First-principles data

TiBaO₃ (Amm2, orthorhombic) (+1% biaxial strain parallel to (001)) was studied in PET-OMAD-S (machine-learned potential), where its V/N equals 13.0 Å3/atom. As measured, unstrained TiBaO3 (Amm2) has a volume of 12.85 Å³/atom (diffraction).
Within r²SCAN+SOC, HfS₂ (P6₃/mmc, hexagonal) (remark: doubtful: it includes the strain energy of another functional's geometry) is found to have an E − E_1T of 243.5 meV/atom.
Within SevenNet-0 (machine-learned potential), BiLiO₃ (R3̄c, rhombohedral) is found to have an elastic stiffness constant C44 of 59.03 GPa, a Poisson's ratio from the Hill-averaged bulk and shear moduli of 0.278, a polycrystalline longitudinal sound velocity of 4.915 km/s, a transverse wave speed cT in a polycrystalline solid of 2.727 km/s and a Debye temperature derived from elastic moduli of 387.8 K.
TiHgSnTe₄ (R3m, rhombohedral) was studied in vdW-DF-C09, where its mean density of states in a window of roughly ±0.2 eV centred on EF equals 0.520 states/eV per atom, its spin polarization near EF equals 57.49 % and its highest spin magnetic moment among all atomic sites equals 0.428 μ_B.
Within PET-OMAD-S (machine-learned potential), Ni₆GeSi (P4/mmm, tetragonal) (-2% biaxial strain parallel to (001)) is found to have a V/N of 10.4 Å3/atom.
MoReS2Se2 (Cm) (+1.6% biaxial strain in the (100) plane, other dimensions held) was studied in DFT-PBE, where its mean density of states in a window of roughly ±0.2 eV centred on EF equals 0.469 states/eV per atom.
cubic perovskite AlYO₃ was studied in PBE+U, where its V/N equals 10.2 Å3/atom. Measurements on AlYO3 (P63/mmc) find a volume of 12.34 Å³/atom (diffraction).
A 2D sheet of MnI₂ (ε = +2% along the shortest lattice translation, zero transverse strain) was studied in DFT-PBE (remark: doubtful), where its hole conductivity effective mass (directional harmonic mean) equals 0.617 m_0.
SnGe2Te3 (P-3m1) (+3% uniaxial strain along [11-20]) was studied in DFT-PBEsol, where its V/N equals 27.8 Å3/atom.
ZrHf₃O₈ (Pmm2, orthorhombic) was studied in SevenNet-l3i5+D3(BJ) (machine-learned potential), where its heat of formation equals -3.53 eV per atom.
TaNbCN (P3m1) (+1.2% uniaxial strain along [0001]) was studied in DFT-PBEsol, where its mean density of states in a window of roughly ±0.2 eV centred on EF equals 0.517 states/eV per atom, its average Fermi velocity equals 3.788 10⁵ m/s, its strain energy equals 3.803 meV/atom and its uniaxial normal stress (compression negative) equals 9.266 GPa.
Within DFT-PBE, VNiSi (F-43m) (on the lattice of TaNiSi) is found to have a mean density of states in a window of roughly ±0.2 eV centred on EF of 1.378 states/eV per atom, an average Fermi velocity of 1.196 10⁵ m/s, a spin polarization near EF of 89.52 % and a highest spin magnetic moment among all atomic sites of 0.824 μ_B.
InB₂N₃ (Cmc2₁, orthorhombic) (-1.5% biaxial strain parallel to (100)) was studied in DFT-PBEsol, where its V/N equals 8.1 Å3/atom.
Ge₅SiN₈ (I4̄, tetragonal) ([100]–[001] shear strain: +2.25%) was studied in DFT-PBE, where its strain energy equals 2.716 meV/atom and its shear stress τ equals 3.426 GPa.
B2 IrY (Pm3̄m, cubic) was studied in DFT (LDA), where its V/N equals 18.8 Å3/atom. When it is measured, the volume is 19.65 Å³/atom (diffraction).
Within DFT-PBEsol, Sn₃CGe₂ (Cm, monoclinic) is found to have a calculated density of 5.951 g/cm^3, a nearest-neighbor distance averaged over all atoms of 2.380 Å, a lattice parameter a of 13.56 Å, a b-axis length of 4.033 Å, a c of 11.60 Å and an interaxial angle β in the conventional cell of 115.4 °.
Cs2PtBr3F3 (Fmm2) (on the lattice of Cs2PtCl3F3) was studied in PBE0, where its calculated band gap equals 2.98 eV.
Within DFT-PBE, Ga₂Zn₂O₅ (P6₃/mmc, hexagonal) (at the lattice parameters of Zn₂In₂O₅) is found to have a nearest-neighbor distance averaged over all atoms of 2.086 Å and a mean first-shell distance at the Ga site of 2.141 Å.
Within DFT-PBEsol, ScBP₂ (Amm2, orthorhombic) (at the lattice parameters of ScBAs₂) is found to have a mean density of states in a window of roughly ±0.4 eV centred on EF of 0.264 states/eV per atom.
Within DFT-PBEsol, Na₂K₂OCl₂ (I4/mmm, tetragonal) (at the lattice parameters of K₂Na₂OBr₂) is found to have a nearest-neighbor distance averaged over all atoms of 2.491 Å and a mean first-shell distance at the Cl site of 2.749 Å.
Within DFT (LDA), HgMgNa₂ (P6₃/mmc, hexagonal) is found to have an elastic stiffness constant C33 of 33.49 GPa and an elastic stiffness constant C44 of 7.77 GPa.
A 2D sheet of ReSTe (at the lattice parameters of NbSTe) was studied in DFT-PBEsol, where its mean density of states in a window of roughly ±0.2 eV centred on EF equals 1.141 states/eV per atom.
Within DFT-PBEsol, TiN (P6₃/mmc, hexagonal) is found to have a calculated density of 5.523 g/cm^3, a nearest-neighbor distance averaged over all atoms of 2.105 Å, a lattice parameter a of 2.912 Å, a c of 5.066 Å and a ⟨d⟩ from the Ti site to its 6 NNs of 2.105 Å. When TiN (Fm-3m) is measured, the density is 5.43 g/cm³ (theoretical (fully dense) value).
InScN2 (C2/m) was studied in DFT-PBEsol, where its calculated density equals 6.558 g/cm^3, its nearest-neighbor distance averaged over all atoms equals 2.252 Å, its lattice parameter a equals 10.70 Å, its b-axis length equals 3.234 Å, its c equals 5.569 Å and its interaxial angle β in the conventional cell equals 99.22 °.
VTlF₄ (C2/c, monoclinic) was studied in PBE+U, where its V/N equals 16.5 Å3/atom.
A 2D sheet of SnMg₂Br₆ (biaxial in-plane strain ε = +1.6%) was studied in DFT-PBEsol, where its strain energy equals 2.209 meV/atom and its average in-plane stress (tensile positive) equals 0.540 N/m.
InAl4P5 (R3m) (+0.5% uniaxial strain along [0001]) was studied in DFT-PBEsol, where its electron effective mass m* equals 0.34 m_0.
MoNbN₂ (Pmm2, orthorhombic) was studied in DFT-PBE, where its lowest optical phonon frequency at Γ (imaginary shown as negative) equals 189.0 cm-1.
Hg₃Mg₃S₅Se (P3m1, trigonal) was studied in PET-OMat-S (machine-learned potential), where its bulk elastic modulus equals 51 GPa.
TaSiCSn (Pmm2) (-1.5% uniaxial strain along [001], other dimensions held) was studied in DFT-r2SCAN (remark: doubtful), where its average Fermi velocity equals 3.174 10⁵ m/s.
In₂O₃ (Fdd2, orthorhombic) was studied in PBE+D4, where its hole conductivity effective mass (directional harmonic mean) equals 1.071 m_0.
SnMg₅O₆ (Cmmm, orthorhombic) (pressure: 5 GPa) was studied in DFT-PBEsol, where its V/N equals 10.5 Å3/atom.